Computed values

CdHfPd₆ (P4/mmm) by r²SCAN => formation energy -0.62 eV per atom
ScPt6Al (P4/mmm) by PET-OMat-S (machine-learned potential) => formation energy -0.87 eV per atom
Ba2SeH2 (I4/mmm), -0.5% biaxial strain in the (100) plane by HSE06 => calculated minimum direct band gap 2.961 eV, strain energy per atom 0.313 meV per atom, mean in-plane stress σ∥ (positive = tensile) -0.421 GPa
PSc₄Se₃ (Pm3̄m) by PET-OMAD-S (machine-learned potential) (remark: without LO-TO splitting) => maximum zone-center phonon frequency (no LO-TO splitting) 294 cm-1
InPt₆Ti (P4/mmm) by PBEsol => second-order elastic constant C33 336.0 GPa, second-order elastic constant C44 105.9 GPa, Poisson's ratio (Hill) 0.328, longitudinal sound velocity vl (polycrystalline) 4.527 km/s, isotropic aggregate VS 2.290 km/s, Debye temperature from elastic constants 307.5 K
Sr2TiPbO6 (Fm-3m) by mBEEF => directional harmonic mean hole mass ⟨1/mh*⟩⁻¹ 1.247 m₀
Mo₂Pb₃Sb (Fmm2) by rSCAN (remark: doubtful: it includes the strain energy of another functional's geometry) => formation energy 0.28 eV per atom
TaPd (P4/nmm) by r²SCAN => mean density of states in a window of roughly ±0.2 eV centred on EF 0.507 states/eV per atom, average Fermi velocity 5.090 10⁵ m/s, GH 72.29 GPa, VRH Young's modulus 195.6 GPa, second-order elastic constant C11 272.4 GPa, second-order elastic constant C12 229.3 GPa
ordered HgS₀.₅Se₀.₂₅Te₀.₂₅ (I4̄2m) by MACE-MPA-0 (machine-learned potential) => formation energy -0.16 eV per atom
S₃Se₂Sn₃Te (P3m1), on the lattice of Zr3S3Se2Te by LDA => mean density of states in a window of roughly ±0.2 eV centred on EF 0.192 states/eV per atom
CuNbO₆V (P1) by HSE06 => formation energy -2.14 eV per atom
pyrochlore scandium disilicate (Fd3̄m), -3% biaxial strain in the (111) plane by PBEsol (remark: doubtful: two programs disagree under PBEsol) => lowest optical phonon frequency at Γ (imaginary shown as negative) -63.66 cm-1
MnOZr₃ (Pm3̄m) by HSE06 (remark: without LO-TO splitting) => maximum zone-center phonon frequency (no LO-TO splitting) 510 cm-1
chernovite (yttrium arsenate) by r²SCAN => GH 59.45 GPa, VRH Young's modulus 156.4 GPa, second-order elastic constant C11 251.0 GPa, second-order elastic constant C12 43.55 GPa, second-order elastic constant C13 95.21 GPa, second-order elastic constant C33 327.6 GPa
RuCo2NiSi8 (P4/mmm), +3% biaxial strain in the (001) plane by PBEsol (remark: doubtful) => strain energy per atom 8.441 meV per atom
Al₂As₃B₃Sb₂ (Imm2), at 4 GPa by HISS (remark: doubtful) => calculated minimum direct band gap 0.302 eV
Au₂CdS₄Si (I4̄2m) by HISS => volume per atom 21.7 Å3/atom
barium zinc oxysulfide (Cmcm) by LDA => calculated bandgap energy 2.14 eV [experiment: band gap = 3.9 eV (powder, diffuse reflectance)]
Cd₃Mn₃Se₄Te₂ (P3m1), on the lattice of Mg3Mn3Se4Te2 by HISS => magnetic moment 1.25 μB/atom
Mo₂Ti (Fd3̄m) by PBEsol+DMFT => largest local d moment surviving at long times in the paramagnet 0.067 μB, max. d-shell μ_inst 1.760 μB, quasiparticle mass enhancement 1.131
As₆PbSn₅ (Cm) by HSE06+D3(BJ) (remark: doubtful: the gap is so narrow that the bands may be inverted) => electron band mass 0.08 m₀
AlAsB₃Sb₃ (P3m1) by WC (remark: doubtful: it includes the strain energy of another functional's geometry) => formation energy 0.36 eV per atom
CaBi2HfO6 (R3), -3.6% biaxial strain in the (0001) plane by r²SCAN => lowest optical phonon frequency at Γ (imaginary shown as negative) 73.33 cm-1
YCuSe2 (C2/m), on the lattice of ScCuSe2 by r²SCAN => average distance from each atom to its closest neighbor 2.486 Å, ⟨dNN⟩ (Y site, 9-fold coordination) 2.935 Å
Ga₂GeRu₂ (P3̄m1) by MACE-MPA-0 (machine-learned potential) => incompressibility 135 GPa
As2Se3 (R-3m), +1.2% biaxial strain in the (0001) plane by HSE06+D3 => calculated minimum direct band gap 0.826 eV, strain energy per atom 2.654 meV per atom, mean in-plane stress σ∥ (positive = tensile) 1.562 GPa [experiment: unstrained As2Se3 (phase not stated): smallest direct gap = 2.0 eV (single crystal, 300 K, optical absorption)]
ordered Sn₀.₃₇₅Si₀.₆₂₅ (R3m), at 8 GPa by r2SCAN+rVV10+SOC => volume per atom 22.9 Å3/atom
ordered PbS₀.₂₅Se₀.₅Te₀.₂₅ (R3m) by vdW-DF-C09 (remark: doubtful) => electron band mass 0.13 m₀
Pd3TeS5 (Cm) by SCAN+rVV10 => formation energy -0.35 eV per atom
As₄B₂In₃Sb (R3m), on the lattice of Ga3B2As4Sb by LDA => mean density of states in a window of roughly ±0.2 eV centred on EF 0.128 states/eV per atom
1T-MoTe2 (P-3m1) by rVV10 (remark: without LO-TO splitting) => maximum zone-center phonon frequency (no LO-TO splitting) 235 cm-1 [experiment: MoTe2 (P63/mmc): highest zone-centre phonon = 290 cm⁻¹ (micro-Raman)]
La₃LuO₆ (P3m1), +3.6% uniaxial strain along [0001], other dimensions held by r²SCAN => average distance from each atom to its closest neighbor 2.367 Å, d_min(Lu–first shell) 2.180 Å, d_max from Lu to its first coordination shell 2.264 Å